ordered In$_{0.75}$Ga$_{0.25}$Se in Pm; r2SCAN+D3(BJ); hole effective mass m$_{h}$* harmonically averaged over directions 0.234 m₀
Pt$_{3}$Ni$_{3}$Sn$_{2}$ in P-4m2; PET-OMat-S (machine-learned potential) (remark: without LO-TO splitting); highest phonon wavenumber at q = 0 (without LO–TO splitting) 205 cm⁻¹
Nb2TiWO8 in Cm, at 3 GPa; r²SCAN (remark: doubtful: the cells may differ in a second way, such as a distortion that only some of them made, so their differences needn't come from the stated change); DOS within ~0.4 eV of E$_{F}$ 0.302 states/eV per atom
fluorite CeO$_{2}$, +2% uniaxial strain along [110]; r²SCAN; volume per atom 13.5 Å³/atom; vs experimental value: unstrained CeO2 (Fm-3m): volume = 13.19 Å³/atom (295 K, diffraction)
NbWSi4 in C2/m, +1.5% uniaxial strain along [010]; PBE; DOS within ~0.2 eV of E$_{F}$ 0.257 states/eV per atom; E$_{strained}$ − E$_{unstrained}$ 2.310 meV atom⁻¹; tension-positive uniaxial stress 3.622 GPa
Ba$_{3}$HfNb$_{2}$O$_{9}$ in P4/mmm, at 3 GPa; PBEsol; DOS within ~0.4 eV of E$_{F}$ 0.168 states/eV per atom
RuNiGeSi in P21/m, +1.5% biaxial strain in the (010) plane; PBE; volume per atom 14.0 Å³/atom
rhodochrosite (MnCO3) in R-3c, No. 167; PBE; largest local spin magnetic moment μ$_{spin}$ 4.818 μ_B; vs experimental value: ordered moment = 5 μB (calcite, for Mn)
BiSbSe$_{3}$, atomically thin sheet, +1% uniaxial strain along a shortest lattice vector; PBEsol; E$_{strained}$ − E$_{unstrained}$ 0.484 meV atom⁻¹; σ$_{2D}$ (uniaxial, tensile positive) 0.630 N/m
L10 PdMn in P4/mmm; LDA (VWN) (remark: not the ground state); net magnetization 2.20 μB/atom
pyrochlore Lu$_{2}$Hf$_{2}$O$_{7}$ in Fd-3m; MACE-MPA-0 (machine-learned potential); formation enthalpy -3.73 eV/atom
PbZrO$_{2}$Se in P4/mmm; PBE; hole effective mass m$_{h}$* harmonically averaged over directions 0.174 m₀
orthorhombic ZnSiN2 in Pna21; HSE03; theoretical E$_{g}$ (direct) 4.929 eV
Pb2HfTiO6 in R3m; PBE; electron effective mass m* 1.38 m₀
ordered Mg$_{0.5}$Hg$_{0.5}$Se in R3m, +1.6% biaxial strain in the (0001) plane; PBE (remark: without LO-TO splitting); highest phonon wavenumber at q = 0 (without LO–TO splitting) 255 cm⁻¹
Y2Ga2AlN5 in R3m; SevenNet-0 (machine-learned potential) (remark: without LO-TO splitting); highest phonon wavenumber at q = 0 (without LO–TO splitting) 616 cm⁻¹
SnNiBO$_{4}$ in Cmce; PBE+U; largest local spin magnetic moment μ$_{spin}$ 1.800 μ_B
WTe$_{2}$ in R3m; rVV10; volume per atom 27.0 Å³/atom
PtAuNi$_{2}$Si$_{4}$ in Pm; SevenNet-0 (machine-learned potential); modulus of rigidity (Hill average) 23.13 GPa; modulus of elasticity (Hill average) 65.65 GPa
Zr$_{3}$W$_{3}$Sb$_{2}$ in R32; PET-MAD-S 1.6 (machine-learned potential); volume per atom 18.9 Å³/atom
BiInH$_{6}$ in Fm-3m; PET-OMAD-S (machine-learned potential); volume per atom 16.0 Å³/atom
CuGaO$_{2}$ in Cmc2$_{1}$, -0.8% uniaxial strain along [001]; rev-vdW-DF2; volume per atom 11.7 Å³/atom; vs experimental value: unstrained CuGaO2 (R-3m): volume = 11.32 Å³/atom (diffraction)
SiGe in R-3m, +2% uniaxial strain along [11-20], other dimensions held; PBEsol; theoretical E$_{g}$ (direct) 0.639 eV
KLiSe in P4/nmm, -0.8% uniaxial strain along [100]; r2SCAN+D3(BJ); volume per atom 23.5 Å³/atom; vs experimental value: unstrained KLiSe (P4/nmm): volume = 24.62 Å³/atom (diffraction)